| Compound | Symmetry | Case | Functional | Remark | Result | expt. |
|---|---|---|---|---|---|---|
| FeCr4Zr9 | P63/mmc | - | PBE | - | unit-cell edge length a 8.709 Å; lattice constant c 8.003 Å | - |
| NbW2ZrSe8 | P3m1 | - | PBEsol | - | near-Fermi-level density of states (DOS, window half-width ≈ 0.4 eV) 0.348 states/eV per atom | - |
| Sn3HfO8 | P2 | - | PBE | - | crystallographic density Dx 7.396 g/cc; mean nearest-neighbor separation 2.059 Å; unit-cell edge length a 4.845 Å; b 5.807 Å; lattice constant c 5.287 Å; conventional unit-cell parameter β 90.65 deg | - |
| orthorhombic tridymite (SiO2) | C2221 | +1.5% (001) biaxial strain | HSE06@PBE | - | theoretical Eg^dir 7.358 eV | unstrained SiO2 (P42/mnm): optical gap = 8.75 eV (single crystal, 290 K, optical absorption threshold) |
| 1T-TiS2 | - | +2% (0001) biaxial strain, out-of-plane dimension fixed | rev-vdW-DF2 | without LO-TO splitting | highest-frequency Γ mode without LO–TO splitting 353 cm^-1 | - |
| InGaPAs | R3m | - | PET-OMat-S (machine-learned potential) | - | volume 25.2 Å³ per atom | - |
| V3SrBaO9 | Cc | - | r2SCAN | - | largest local magnetic moment (spin contribution) 1.000 μ_B | - |
| FeMnCr4B4 | P4/m | - | PBE | - | formation enthalpy -0.42 eV atom⁻¹ | - |